DFT (r2SCAN) predicts that NiSi (Pmmn) has a volume of 11.3 Å³ per atom. In the lab, NiSi (Pnma) shows a volume of 12.10 Å³/atom (diffraction). DFT (r2SCAN) predicts that Na3LuSb2 (P-3m1) has a volume of 25.7 Å³ per atom. hybrid DFT (HSE06) predicts that BaNiS2 (I212121) has a volume of 23.9 Å³ per atom. Measurements on BaNiS2 (P4/nmm) find a volume of 21.82 Å³/atom (diffraction). DFT (r2SCAN) gives ScVNi2Sb2 (I-42d) a volume of 17.9 Å³ per atom.